Computed values

Ta5Ge3 [I4/mcm]; DFT-r2SCAN; width of the spectral range with hyperbolic behavior: 0.00 eV; C*: 4; CIELAB lightness: 75.8; a* (CIE 1976 L*a*b*): -1; b* color value (+ yellow, − blue): 4; minimum plasma frequency over polarization directions: 3.89 eV
yttrium indium oxide [P6_3cm]; r2SCAN+rVV10; vertical energy gap from the conduction band edge to the next band up: 1.11 eV; smallest separation ΔE_min to the next band for near-edge hole states: 0.00 eV; lowest hole effective mass in any crystal direction: 1.49 mₑ; m_h* along the heaviest direction: 3.68 mₑ; absolute VBM offset between spin channels: 0.00 eV; VB1–VB2 splitting at the VBM: 0.11 eV
lithium metavanadate [R-3]; DFT-r2SCAN; shear modulus μ: 56 GPa; E-modulus: 141 GPa
MgPd2Si [Cmcm]; r2SCAN+rVV10; cell volume per atom: 15.1 Å³ per atom
Cu2CdGeTe2Se2 [Fmm2]; Boltzmann equation in r2SCAN+rVV10 (remark: without scattering by electrons); ratio of maximum to minimum directional lattice thermal conductivity at 300 K from the Boltzmann transport equation with the r2SCAN functional: 1.30; 300 K lattice thermal conductivity (LTC) in the lowest-κ direction from r2SCAN Boltzmann transport calculations: 3.07 W/(m·K); r2SCAN BTE lattice thermal conductivity at 300 K, averaged over x, y and z: 3.61 W/(m·K)
TiSi2O6 [C2/c]; DFT-HSE06; calculated band-gap energy: 5.22 eV
titanium tin carbide MAX phase [P6_3/mmc]; r2SCAN, at 300 K with vibrations; r2SCAN volume at 300 K including vibrational effects: 15.04 Å³ per atom
Li3ScBi2 [P-3m1], (01-11) surface; DFT-r2SCAN; electron work function: 2.91 eV
Tl4As2O7 [P-3m1]; r2SCAN+rVV10; crystal density: 7.88 g/cm³; energy above the convex hull of competing phases: 10 meV atom⁻¹; E_coh: 3.95 eV/atom
barium nickelate [P6_3cm]; HSEsol; calculated minimum direct band gap: 3.40 eV; crystal density: 6.33 g/cm³; energy above the convex hull of competing phases: -46 meV atom⁻¹
MnFe5Al6 [P4/mmm], (106) surface; DFT-r2SCAN; electron work function: 4.65 eV
PaPt2Al [Fm-3m]; DFT-r2SCAN; second-largest principal plasma energy ħω_p as a fraction of the largest: 1; solar absorptivity of a planar surface: 38 %; visible light transmittance of a film 200 nm thick: 0.00 %; plasmonic quality factor −ε_1/ε_2 at 555 nm: 0.17; reflectance R at λ = 555 nm: 52 %; reflectance difference between polarizations at 555 nm: 0 points
La3GaO [Pm-3m]; DFT-r2SCAN; cell volume per atom: 25.1 Å³ per atom
NdCuTe2 [P2_1/c], (001) surface; DFT-r2SCAN; surface energy σ: 0.42 J m⁻²
Hf2PdAu3 [P4mm]; DFT-r2SCAN; calculated band-gap energy: 0.00 eV
Na3Cu2FeO6 [C2/m]; r2SCAN+U with independent particles and r2SCAN+U's gap, where absorption reaches 1 per μm (remark: by direct transitions alone, 0.75 eV above the indirect gap); E(α = 1 μm⁻¹): 1.47 eV
Zn3BeSe4 [P-43m]; DFT-r2SCAN; EPC constant λ at an n-type doping level of 0.05 electrons/atom (r2SCAN): 0.472; Allen-Dynes logarithmic average frequency ω_ln for n-type doping of 0.05 carriers per atom, calculated with r2SCAN: 11.6 meV; r2SCAN superconducting transition temperature from anisotropic theory with 0.05 added electrons per atom: 1.1 K; r2SCAN superconducting transition temperature at a doping of 0.05 electrons per atom: 1.0 K
Tb4Se5 [I4/m], (130) surface; DFT-r2SCAN; electron work function: 2.99 eV
calcium gallate [P2_1/m]; Boltzmann equation in r2SCAN; coherence fraction κ_C/(κ_P + κ_C) at 300 K from r2SCAN BTE calculations: 5.68 %; ratio of maximum to minimum directional lattice thermal conductivity at 300 K from the Boltzmann transport equation with the r2SCAN functional: 1.68; lattice thermal conductivity along the least conductive direction at 300 K (r2SCAN): 7.20 W/(m·K); average frequency-normalised phonon linewidth at 300 K (Boltzmann transport, r2SCAN): 2.30 %; r2SCAN BTE lattice thermal conductivity at 300 K, averaged over x, y and z: 9.15 W/(m·K)
FeTiO3 [Cc]; r2SCAN+U; cell volume per atom: 10.5 Å³ per atom [experiment: FeTiO3 (R-3): volume = 10.53 Å³/atom (diffraction)]
Sb3Te2 [R-3m]; r2SCAN+rVV10; compression modulus: 45 GPa
Pt5Se4 [I4/m]; DFT-r2SCAN; √⟨v_F²⟩: 3.94 10⁵ m/s; a-axis plasma frequency: 2.12 eV; ω_p (E ∥ b): 2.12 eV; plasma energy along the c direction: 4.98 eV
Zn3Al24O40 [Cm]; DFT-HSE06; enthalpy of formation: -2.90 eV/atom
tetrasulfur dinitride [P4_2nm]; DFT-r2SCAN; crystal density: 2.05 g/cm³; energy above the convex hull of competing phases: 457 meV atom⁻¹; E_coh: 3.11 eV/atom [experiment: S4N2 (phase not stated): density = 2.21 g/cm³]